Within r²SCAN+U, Li2MgFeO4 in P2/c is found to have a shear modulus of 89 GPa and a Young's modulus of 215 GPa.
Within AFQMC on cohesion (against r²SCAN), γ-Si3N4 in Fd-3m is found to have a correction by AFQMC to the cohesive energy of 0.11 eV per atom.
Within r²SCAN+rVV10, Al5BiP4 in R-3m (no spin) is found to have a volume of 23 Å³ per atom.
Mg2Nb3W5 in R-3m was studied in r2SCAN meta-GGA, where its density equals 12.00 g/cm³, its energy above competing phases equals 49 meV/atom, its cohesive energy equals 6.25 eV/atom and its states at Fermi level equals 0.45 per eV per atom.
Within r²SCAN+U, Mo2O3 in R-3c is found to have a volume of 12 Å³ per atom.
Within r²SCAN+rVV10, Mn3(SCN)2S2 in C2/m is found to have a density of 2.78 g/cm³, a cohesive energy of 4.56 eV/atom and a states at Fermi level of 0.148 per eV per atom.
Within r²SCAN+rVV10, ErZrSbO5 in C2/m (remark: 4f levels left out) is found to have a computed least direct gap of 2.83 eV.
Within r2SCAN meta-GGA, B5C2 in Pnma is found to have a shear modulus of 237 GPa and a Young's modulus of 543 GPa.
Within r²SCAN+rVV10, La4Si11As16 in Pmn21 (no spin) is found to have a volume of 23 Å³ per atom.
Cu2ZnO3 in F222 was studied in r²SCAN+U, where its shear modulus equals 27 GPa and its Young's modulus equals 75 GPa.
TiTa2O7 in P-1 was studied in r²SCAN+rVV10, where its volume equals 11 Å³ per atom.
Within r2SCAN meta-GGA, Y3Sc4Rh6B8 in P6/mmm is found to have a density of 6.68 g/cm³, an energy above competing phases of 77 meV/atom, a cohesive energy of 6.07 eV/atom and a states at Fermi level of 0.33 per eV per atom.
Within r2SCAN meta-GGA, BaPdSc2O6 in P63/mcm is found to have a volume of 16 Å³ per atom.
Within r2SCAN meta-GGA, Ca2PdZrO6 in P21/m is found to have a formation energy of -2.6 eV per atom.
Ni2CoMoO6 in P2/c was studied in r²SCAN+U, where its formation energy equals -1.5 eV per atom.
ordered CsGe0.5Si0.5 in Ibca was studied in HSE06 hybrid DFT, where its computed least direct gap equals 1.64 eV and its computed band gap with spin-orbit coupling equals 1.62 eV.
SrWBS5 in Pc was studied in r2SCAN meta-GGA, where its computed band gap equals 1.7 eV.
Within r²SCAN+U, BaNi2SiO6 in C2/m is found to have a density of 5.14 g/cm³, an energy above competing phases of 63 meV/atom and a states at Fermi level of 0.06 per eV per atom.
CsRaAs in F-43m was studied in HSE06 hybrid DFT, where its computed least direct gap equals 1.65 eV.
Within r2SCAN meta-GGA, the (10-1) surface of Hf4FeC3P2 in P21/m is found to have a surface energy of 1.7 J/m².
Co8Ir2Pd9Sn in P4/mmm was studied in r2SCAN meta-GGA (remark: the magnetic order is undecided), where its net magnetic moment equals 0.0 μB per atom.
Within DD-RSH-CAM with spin-orbit coupling, SrCO3 in P63/m is found to have a computed excess of the least direct gap over the band gap by DD-RSH-CAM of 0.00 eV.
Within r2SCAN meta-GGA, Th2Tc3Fe in C2/m is found to have a formation energy of -0.1 eV per atom.
Sr4Tc5O15 in P4/m was studied in r2SCAN meta-GGA, where its shear modulus equals 91 GPa and its Young's modulus equals 236 GPa.
Within r²SCAN+rVV10, ScAs3Se6 in C2/m is found to have a volume of 25 Å³ per atom.
LaMnFeGaGe in Imm2 was studied in r2SCAN meta-GGA, where its formation energy equals -0.5 eV per atom.
Within r²SCAN+rVV10, LaYNiS5 in P21/c is found to have a density of 4.61 g/cm³, an energy above competing phases of 135 meV/atom and a cohesive energy of 5.21 eV/atom.
Within HSE06 hybrid DFT, rock-salt BaO is found to have a computed band gap of 3.3 eV. When BaO (Fm-3m) is measured, the band gap is 4.0 eV (rocksalt).
Within r²SCAN+rVV10, Se4O4 in I4 is found to have a density of 3.69 g/cm³ and a cohesive energy of 2.97 eV/atom.
CdInSbTe in R3m was studied in r²SCAN+rVV10, where its shear modulus equals 12 GPa and its Young's modulus equals 34 GPa.
Ba2N in P-3m1 was studied in r2SCAN meta-GGA, where its computed band gap equals 0.0 eV. Experimentally, Ba2N (R-3m) has a band gap of 0 eV (metallic, no gap).
Within r²SCAN+U, Ni2ZrO5 in Pnnm is found to have a formation energy of -1.9 eV per atom.